Simulation summary

Crystal; Space group; Case; observed; Theory; Remark; top zone-centre optical mode [cm-1]
rock-salt LaS; Fm-3m; -0.8% biaxial strain in the (001) plane; -; PET-OMat-S (machine-learned potential); without LO-TO splitting; 262
cubic perovskite lithium barium fluoride; -; -; -; PBEsol; without LO-TO splitting; 397
B1 potassium iodide; -; at 4 GPa; KI (Fm-3m): highest zone-centre phonon = 101 cm⁻¹ (film, far-infrared transmission); PET-OMAD-S (machine-learned potential); without LO-TO splitting; 150
LiAlSi; F-43m; at 5 GPa; -; PBEsol; without LO-TO splitting; 409
TiSiN; I41md; -; -; PBEsol; without LO-TO splitting; 659
hcp magnesium; P6_3/mmc; -; highest zone-centre phonon = 7.23 THz (hcp, 290 K, Γ3+ mode, from force-constant fit to measured phonon data); PBEsol; without LO-TO splitting; 256
epsilon-TiH2; I4/mmm; -; -; PBEsol; without LO-TO splitting; 1375
anatase titanium dioxide; I4_1/amd; at 1.5 GPa; TiO2 (anatase, I41/amd) at ambient pressure: highest zone-centre phonon = 639 cm⁻¹ (powder, Raman); PBEsol; without LO-TO splitting; 627
PdCuSn2; P-3m1; -; -; MACE-MPA-0 (machine-learned potential); without LO-TO splitting; 198
AlB2-type scandium diboride; -; -; -; r²SCAN; without LO-TO splitting; 759
TaNbC; P3m1; -; -; PBEsol; without LO-TO splitting; 650
NiGa2; P-3m1; on the lattice of NiAl2; -; PBE; without LO-TO splitting; 254